GW (G₀W₀@PBE) gives half-Heusler TiPdSn a theoretical energy band gap of 0.59 eV.
GW (G₀W₀@PBEsol) gives half-Heusler lithium zinc nitride a theoretical energy band gap of 1.48 eV. When it is measured, the band gap is 1.98 eV (photoacoustic spectroscopy).
PBEsol+SOC predicts that rhombohedral barium metatitanate (under an applied pressure of 2.5 GPa) has a theoretical energy band gap of 2.11 eV. In the lab, BaTiO3 (P4mm) shows a band gap of 3.3 eV (n-type).
HSE predicts that tetragonal PbFI (space group #129) has a theoretical energy band gap of 2.77 eV.
PBEsol+D3(BJ) gives trigonal CdZnS₂ (space group #156) a theoretical energy band gap of 1.30 eV.
WC gives perovskite KMgF3 (space group Pm-3m) (+2.4% biaxial strain in the (001) plane) a theoretical energy band gap of 6.89 eV.
HSE predicts that trigonal CaCd₂As₂ (space group #164) has a theoretical energy band gap of 1.10 eV.
PBEsol+D3 predicts that rock salt strontium monoxide (space group #225) (-0.5% (111) biaxial strain) has a theoretical energy band gap of 3.13 eV. Measurements on unstrained SrO (NaCl type, Fm-3m) find a band gap of 6.0 eV (approximate).
GGA-PBEsol predicts that KI (space group Fm-3m) (at 4 GPa) has a theoretical energy band gap of 4.31 eV. In the lab, KI (rocksalt, Fm-3m) at ambient pressure shows a band gap of 6.2 eV.
HSE06+D3(BJ) predicts that epsilon-titanium(II) hydride has a theoretical energy band gap of 0.00 eV. Experimentally, TiH2 (phase not stated) has a band gap of 0 eV (a metal, no gap).
GGA-PBEsol gives O3-NaRhO₂ a theoretical energy band gap of 1.19 eV. Measurements on it find a band gap of 1.8 eV (298 K, UV-vis diffuse reflectance).
r²SCAN gives w-boron nitride (space group #186) (under an applied pressure of 8 GPa) a theoretical energy band gap of 5.73 eV. Experimentally, BN (hexagonal, P63/mmc) at ambient pressure has a band gap of 5.9 eV.
AM05 gives rhombohedral KN₃ (potassium azide) (space group #166) a theoretical energy band gap of 4.40 eV.
rSCAN predicts that In2AlPSb2 (space group I-4m2) has a theoretical energy band gap of 0.63 eV.
PBE+D3 predicts that tetragonal GaAlN₂ (space group #123) (+1.2% (001) biaxial strain) has a theoretical energy band gap of 1.01 eV.
GLLB-SC predicts that rock salt calcium monosulfide (+1.6% (001) biaxial strain) has a theoretical energy band gap of 4.65 eV. As measured, unstrained CaS (Fm-3m) has a band gap of 4.4 eV.
GW (G₀W₀@PBE) gives rock-salt BaSe (space group Fm-3m) (-0.5% biaxial strain in the (001) plane) a theoretical energy band gap of 3.00 eV. When unstrained BaSe (NaCl type, Fm-3m) is measured, the band gap is 3.42 eV (single crystal, 2 K, indirect, X conduction band to Gamma valence band).
GW (G₀W₀@PBE) gives trigonal CsAu₃Te₂ (space group #164) a theoretical energy band gap of 2.71 eV.
GGA-PBE predicts that trigonal MgCdS₂ (space group #156) has a theoretical energy band gap of 1.92 eV.
optB88-vdW gives rhombohedral TaVC₂ (space group #160) a theoretical energy band gap of 0.00 eV.
HSE06@PBE predicts that stishovite (silicon(IV) oxide) (uniaxial strain ε = +1% along [110]) has a theoretical energy band gap of 7.44 eV. Experiment gives unstrained SiO2 (P42/mnm) an optical gap of 8.75 eV (single crystal, 290 K, optical absorption threshold).
GGA-PBEsol predicts that rhombohedral ScYAl₂N₄ (space group #160) has a theoretical energy band gap of 0.24 eV.
SCAN gives rhombohedral ZrTiGe (space group #160) a theoretical energy band gap of 0.00 eV.
PBE0@PBE gives trigonal BeCdSSe (space group #156) (-1.5% (0001) biaxial strain) a theoretical energy band gap of 2.49 eV.